Crystal  Space group  System  Functional  Remark  Computed band gap E$_g$ [eV]  experiment
hexagonal Bi$_3$TeO$_9$B  No. 173  at the r2SCAN geometry  TASK  -  4.07  -
monoclinic indium(III) chloride (InCl$_3$)  No. 12  -  revPBE  it relaxed far from the starting structure  3.58  -
phenakite-type FLiBe  -  -  HSE06+D3  -  10.13  -
cotunnite-type SnCl2  Pnma  on the r2SCAN+rVV10 structure  G0W0 from r²SCAN  -  4.79  band gap = 3.9 eV (300 K, diffuse reflectance)
orthorhombic silver tungstate (Ag$_2$WO$_4$)  No. 34  -  revPBE  -  1.83  optical gap = 3.22 eV (at an unstated temperature, on a commercial sample)
BiMnO3  C2/c  -  optB86b-vdW  -  0.00  band gap = 0.9 eV (monoclinic distorted perovskite, powder, soft X-ray emission and absorption)
K2B4O7  P-1  -  PBE0  -  7.29  -
chalcopyrite zinc silicon phosphide  -  -  PBE0  -  2.67  band gap = 2.07 eV (experimental pseudodirect gap quoted from Landolt-Börnstein)
2H-tungsten diselenide  No. 194  -  HSE  -  2.02  band gap = 1.2 eV (indirect)
Sb2O3  Fd-3m  -  r²SCAN0  -  5.33  band gap = 4.2 eV (senarmontite)
rhombohedral indium hydroxide (In(OH)$_3$)  No. 148  -  r²SCAN+D3  -  3.61  In(OH)3 (Im-3): band gap = 5.15 eV
cubic pyrochlore silver antimonate  -  at the r2SCAN geometry  HSE  -  2.11  band gap = 2.3 eV (powder, spectroscopic ellipsometry)
inverse spinel magnesium ferrite  No. 74  using the r2SCAN+U-optimized structure  PBEsol-1/2  -  0.95  -
tetragonal lanthanum copper oxytelluride (LaCuOTe)  No. 129  at the r2SCAN geometry  r²SCANh  -  2.15  band gap = 2.4 eV (indirect)
orthorhombic bismuth niobate (BiNbO$_4$)  No. 52  -  r²SCAN0  -  5.42  band gap = 3.08 eV (powder, diffuse reflectance)
rhombohedral manganese phosphorus triselenide (MnPSe$_3$)  No. 148  after r2SCAN+rVV10 structural relaxation  HSE  -  2.43  optical gap = 2.5 eV
orthorhombic calcium platinum oxide (CaPtO$_3$)  No. 63  -  r²SCANh  -  2.69  -
monoclinic Nb$_3$Se$_5$Cl$_7$  No. 11  -  B3LYP  it relaxed far from the starting structure  2.76  band gap = 1.49 eV (monoclinic, 300 K)
cubic dysprosium oxide (Dy$_2$O$_3$)  No. 206  at the r2SCAN geometry  B3LYP  4f levels left out  5.90  band gap = 4.9 eV (optical edge)
triclinic silver molybdenum oxide (Ag$_6$Mo$_{10}$O$_{33}$)  No. 2  -  GGA-PBEsol  it relaxed far from the starting structure  1.63  -
tetragonal strontium peroxide (SrO$_2$)  No. 139  -  GGA-PBE  -  2.97  -
monoclinic K$_4$GeP$_4$S$_{12}$  No. 15  after r2SCAN+rVV10 structural relaxation  r²SCAN0  -  4.08  K4GeP4S12 (monoclinic): band gap = 3.0 eV (single crystal)
monoclinic lead metasilicate (PbSiO$_3$)  No. 13  -  r²SCANh  -  4.17  -
cesium silver antimony chloride double perovskite  No. 225  -  HSE06, corrected for spin-orbit coupling  -  2.25  -